At the PBEsol level, CoMn₃Ni₄ intermetallic [No. 123] (+2.4% axial strain in the [110] direction) (remark: not the ground state) shows an a-axis lattice constant of 2.441 Å, a cell length c of 14.21 Å, a ρ of 9.002 g/cm³, a ⟨dNN⟩ of 2.441 Å, a d_min(Mn–first shell) of 2.441 Å and a largest Mn–ligand distance in the first coordination shell of 2.502 Å.
At the r²SCAN+D3(BJ) level, HfH₂Se₂ [No. 12] shows an a-axis lattice constant of 6.499 Å, a cell length b of 3.759 Å, a cell length c of 8.675 Å, a ρ of 5.305 g/cm³, a ⟨dNN⟩ of 1.899 Å and an avg. distance from Se to its 4 NNs of 2.785 Å.
According to r2SCAN, TiSiC₂ [No. 186] has an a-axis lattice constant of 3.228 Å, a cell length c of 10.37 Å, a ρ of 3.549 g/cm³ and a ⟨dNN⟩ of 1.916 Å.
According to HSE06, Na₃Ag₃Sb₂ (sodium silver antimonide) [No. 166] (+2% axial strain in the [0001] direction) has an a-axis lattice constant of 5.751 Å, a cell length c of 22.46 Å, a ρ of 4.925 g/cm³, a ⟨dNN⟩ of 2.994 Å, a d_min(Sb–first shell) of 2.744 Å and a largest Sb–ligand distance in the first coordination shell of 2.744 Å.
According to r2SCAN, LaCuO₃ (lanthanum copper oxide) [No. 167] (+1.2% axial strain in the [112̄0] direction) has an a-axis lattice constant of 5.454 Å, a ρ of 7.241 g/cm³, a ⟨dNN⟩ of 2.048 Å, a d_min(La–first shell) of 2.456 Å and an average lateral strain of -0.442 %. As measured, unstrained LaCuO3 (R-3c) has a = 5.499, c = 13.217 Å (diffraction).
At the r2SCAN level, FeSi₂ (iron silicide) [No. 123] shows an a-axis lattice constant of 2.680 Å, a cell length c of 5.107 Å, a ρ of 5.072 g/cm³, a ⟨dNN⟩ of 2.340 Å and an avg. distance from Si to its 5 NNs of 2.345 Å. Experiment gives it a = 2.69, c = 5.09 Å (α) and a density of 4.75 g/cm³ (tetragonal).
According to HSE06+D3, α-CF₄ (P = 4 GPa) (remark: doubtful: the pseudopotential, basis or grid may have caused an error) has an a-axis lattice constant of 7.955 Å, a cell length b of 3.929 Å, a cell length c of 7.643 Å, a ρ of 2.787 g/cm³ and a ΔV/V of -21.86 %. Experimentally, CF4 (C2/c) has a = 8.435, b = 4.32, c = 8.48 Å (diffraction, on the paper's own axes).
According to PBEsol, CaTiF₆ (calcium titanium fluoride) [No. 12] has an a-axis lattice constant of 10.07 Å, a cell length b of 5.817 Å, a cell length c of 5.816 Å, a ρ of 2.410 g/cm³, a ⟨dNN⟩ of 1.916 Å and a β (conventional cell) of 125.3 °.
At the r2SCAN level, Mg₂HfZrN₄ (magnesium hafnium zirconium nitride) [No. 10] ((010) in-plane biaxial strain of +2.4%) shows an a-axis lattice constant of 5.565 Å, a cell length b of 3.167 Å, a cell length c of 5.663 Å, a ρ of 6.621 g/cm³, a ⟨dNN⟩ of 2.240 Å and a d_min(Zr–first shell) of 2.226 Å.
At the r²SCAN+D3(BJ) level, monoclinic NO2 [P21/c] (at 2 GPa) shows an a-axis lattice constant of 5.673 Å, a cell length b of 4.423 Å, a cell length c of 6.181 Å, a ρ of 2.261 g/cm³, a ⟨dNN⟩ of 1.184 Å and a d_min(N–first shell) of 1.183 Å. In the lab, NO2 (solid, Im-3) at ambient pressure shows a density of 1.979 g/cm³ (78 K). In the lab, NO2 (P21/c) shows a = 5.917, b = 4.758 Å (diffraction, on the paper's own axes).
According to r²SCAN+rVV10, Mo₄S₃SeTe₄ [No. 156] has an a-axis lattice constant of 3.361 Å, a cell length c of 26.82 Å, a ρ of 6.766 g/cm³, a ⟨dNN⟩ of 2.579 Å, a d_min(S–first shell) of 2.444 Å and a largest S–ligand distance in the first coordination shell of 2.452 Å.
At the r2SCAN level, Cu₂HfP₂ (copper hafnium phosphide) [No. 164] shows an a-axis lattice constant of 3.779 Å, a cell length c of 6.127 Å, a ρ of 8.054 g/cm³ and a ⟨dNN⟩ of 2.369 Å. In the lab, it shows a = 3.799, c = 6.16 Å (powder).
At the HSE06 level, Cd₂Zn₃S₃Te₂ [No. 8] shows an a-axis lattice constant of 13.77 Å, a cell length b of 4.155 Å, a cell length c of 10.20 Å, a ρ of 5.058 g/cm³, a ⟨dNN⟩ of 2.458 Å and a β (conventional cell) of 119.6 °.
At the r2SCAN level, ScGe2NbO8 [I-4] shows an a-axis lattice constant of 4.794 Å, a cell length c of 10.47 Å, a ρ of 5.676 g/cm³ and a ⟨dNN⟩ of 1.823 Å.
At the r2SCAN level, ZrPtNi₄ intermetallic [No. 216] (P = 5 GPa) shows an a-axis lattice constant of 6.677 Å, a ρ of 11.63 g/cm³, a ⟨dNN⟩ of 2.485 Å, a d_min(Pt–first shell) of 2.766 Å, a largest Pt–ligand distance in the first coordination shell of 2.891 Å and a ΔV/V of -2.130 %.
According to r2SCAN, NaAg₄Cl₅ (sodium silver chloride) [No. 139] has an a-axis lattice constant of 3.929 Å, a cell length c of 27.77 Å, a ρ of 4.895 g/cm³ and a ⟨dNN⟩ of 2.769 Å.
At the r²SCAN+rVV10 level, alpha-GeSe (-0.5% axial strain in the [010] direction) shows an a-axis lattice constant of 11.01 Å, a cell length b of 3.784 Å, a cell length c of 4.560 Å, a ρ of 5.300 g/cm³, a ⟨dNN⟩ of 2.556 Å and a d_min(Se–first shell) of 2.556 Å. Experiment gives GeSe (Pnma) a = 10.82, b = 3.85, c = 4.4 Å (diffraction, on the paper's own axes). Experiment gives unstrained GeSe (orthorhombic, Pnma) a density of 5.52 g/cm³.
At the r2SCAN level, TiRuRhIn intermetallic [No. 216] shows an a-axis lattice constant of 6.264 Å, a ρ of 9.909 g/cm³ and a ⟨dNN⟩ of 2.712 Å.
At the HSE06 level, Pb₆CdSTe₆ [No. 160] shows an a-axis lattice constant of 4.509 Å, a cell length c of 77.13 Å, a ρ of 7.899 g/cm³, a ⟨dNN⟩ of 3.157 Å, a d_min(Pb–first shell) of 3.033 Å and a largest Pb–ligand distance in the first coordination shell of 3.254 Å.
According to r2SCAN, NbRuNiAl intermetallic [No. 119] (P = 2 GPa) has an a-axis lattice constant of 4.006 Å, a cell length c of 6.914 Å, a ρ of 8.370 g/cm³, a ⟨dNN⟩ of 2.646 Å, a d_min(Ni–first shell) of 2.646 Å and a largest Ni–ligand distance in the first coordination shell of 2.833 Å.
According to PBEsol, ScInSe2 [Cm] has an a-axis lattice constant of 6.625 Å, a cell length b of 3.825 Å, a cell length c of 7.973 Å, a ρ of 5.436 g/cm³, a ⟨dNN⟩ of 2.812 Å and an avg. distance from Sc to its 6 NNs of 2.694 Å.
According to r2SCAN, GaAl5PAs5 [P3m1] (-1.2% biaxial strain in the (0001) plane) has an a-axis lattice constant of 3.932 Å, a cell length c of 19.75 Å, a ρ of 3.831 g/cm³, a ⟨dNN⟩ of 2.417 Å, a d_min(P–first shell) of 2.381 Å and a largest P–ligand distance in the first coordination shell of 2.395 Å.
According to r²SCAN+rVV10, Hf₂Pt₂Se₇Te [No. 156] (P = 2 GPa) has an a-axis lattice constant of 3.756 Å, a cell length c of 22.36 Å, a ρ of 8.675 g/cm³, a ⟨dNN⟩ of 2.602 Å, a d_min(Se–first shell) of 2.510 Å and a largest Se–ligand distance in the first coordination shell of 2.669 Å.
According to HSE06, Cs₃SO₄F [No. 215] has an a-axis lattice constant of 5.977 Å, a ρ of 3.996 g/cm³ and a ⟨dNN⟩ of 2.151 Å.